Simulation summary

Compound & Symmetry & System & Method & Remark & Result & experimental value \\
\hline
xenotime YPO₄ & - & - & diffusion Monte Carlo on cohesion (with LDA's fixed nodes, against r²SCAN) & - & DMC correction to the cohesive energy 0.09 eV per atom & - \\
ScVO3 & Ibca & - & HSE06 & the magnetic order is undecided & magnetic moment per atom 0.4 μB/atom & - \\
V₅TaC₄ & C2/m & (112̄) facet & r2SCAN & - & surface energy 2.1 J m⁻² & - \\
ZnCoSc₂ & P4/mmm & - & r2SCAN & - & ρ 5.19 g/cc; energy above the convex hull of competing phases -7 meV/atom; cohesion energy 3.93 eV per atom; DOS at the Fermi level 0.51 per eV per atom & - \\
MgCdS2 & P-4m2 & - & r²SCAN+rVV10 & - & heat of formation -1.2 eV per atom & - \\
Ba2GaGeN & P21/m & - & r2SCAN & - & V/N 27 A^3/atom & volume = 26.90 Å³/atom (diffraction) \\
Ru₂Nb & P6₃/mmc & - & r2SCAN & - & incompressibility 264 GPa & - \\
GaCo₃Pr₃ & Cmcm & double counting: fixed, bands: r2scan, kelvin: 600 & r²SCAN+DMFT at 600 K with a fixed double counting, paramagnetic & 4f levels left out; 4f moments left out & paramagnetic DMFT band gap 0.0 eV; DMFT quasiparticle mass enhancement m*/mb 1.31; largest instantaneous local magnetic moment along one axis from DMFT 1.43 μB & - \\